Calculations on NdMn6Si6 (space group P6/mmm) with MACE-MPA-0 (machine-learned potential) yield a mean atomic volume of 14 Å3/atom.

Calculations on NbTaYLaO8 (space group C2, #5) with PBEsol yield a mean atomic volume of 13 Å3/atom.

Calculations on ordered Ta0.5Nb0.5P (space group Pmm2, #25) with r2SCAN yield a mean atomic volume of 16 Å3/atom.

With MACE-MPA-0 (machine-learned potential), we obtain for SrCd2Sb2 (space group C2/m) a mean atomic volume of 31 Å3/atom. In the lab, SrCd2Sb2 (P-3m1) shows a volume of 30.04 Å³/atom (diffraction).

Calculations on Nb3WO8 (space group Pmmm, #47) with MACE-MPA-0 (machine-learned potential) yield a mean atomic volume of 12 Å3/atom.

Calculations on ordered Zr0.5Ti0.5W6 (space group Cmmm, #65) with r2SCAN yield a mean atomic volume of 16 Å3/atom.

With r2SCAN, we obtain for In3Sc2Y2N7 (space group Imm2, #44) a mean atomic volume of 13 Å3/atom.

Calculations on MoW2S5Se (space group Cm, #8) with PBE+D3(BJ) yield a mean atomic volume of 18 Å3/atom.

With r2SCAN+rVV10, we obtain for GaInSe3 (space group R3m, #160) a mean atomic volume of 26 Å3/atom.

Calculations on Ta4Nb2C2N (space group P1) with MACE-MPA-0 (machine-learned potential) yield a mean atomic volume of 14 Å3/atom.

Calculations on PbGe (space group R-3m, #166) with LDA yield a mean atomic volume of 26 Å3/atom.

With PBEsol, we obtain for Sn3Ge3P5N3 (space group P-6, #174) a mean atomic volume of 20 Å3/atom.

Calculations on ordered AlAs0.5Sb0.5 (space group R3m, #160) with MACE-MPA-0 (machine-learned potential) yield a mean atomic volume of 26 Å3/atom.

With PBEsol, we obtain for Cr3Ag2Se5STe (space group P31m, #157) a mean atomic volume of 19 Å3/atom.

Calculations on La3AlO6 (space group Cmc21) with SevenNet-0 (machine-learned potential) yield a mean atomic volume of 16 Å3/atom.

Calculations on Sn2Cu2AgAu3 (space group Pm, #6) with PET-OMAD-S (machine-learned potential) yield a mean atomic volume of 17 Å3/atom.

Calculations on In3AlMg4P4O20 (space group P1, #1) with PBEsol yield a mean atomic volume of 13 Å3/atom.

Calculations on ordered Cd0.5Zn0.5O (space group R3m, #160) with SevenNet-0 (machine-learned potential) yield a mean atomic volume of 15 Å3/atom.

With PET-OMAD-S (machine-learned potential), we obtain for BiYNa (space group I4/mmm, #139) a mean atomic volume of 32 Å3/atom.

Calculations on SnSe2O6 (space group P2_1/c, #14) with SevenNet-0 (machine-learned potential) yield a mean atomic volume of 16 Å3/atom.

Calculations on Sn2SiGeO8 (space group Pmmm) with SevenNet-0+D3(BJ) (machine-learned potential) yield a mean atomic volume of 11 Å3/atom.

With PBEsol, we obtain for ZrS2 (space group Pnma) a mean atomic volume of 17 Å3/atom.

With PET-MAD-S 1.6+D3(BJ) (machine-learned potential), we obtain for LaScTe3 (space group P3m1) a mean atomic volume of 39 Å3/atom.

Calculations on Ga4SeS5 (space group P1) with PBE yield a mean atomic volume of 23 Å3/atom.